Simulation summary

Measurements on BaF2 (Fm-3m) find a smallest direct gap of 11.0 eV (far-UV reflectance).
Q: What does HSE06@PBE give for PbCl2-type BaF₂?
A: The calculated minimum direct band gap is 9.353 eV.

Q: What does GLLB-SC give for Ba2TiSnO6 (Amm2) (+2.4% uniaxial strain along [001])?
A: The calculated minimum direct band gap is 4.643 eV.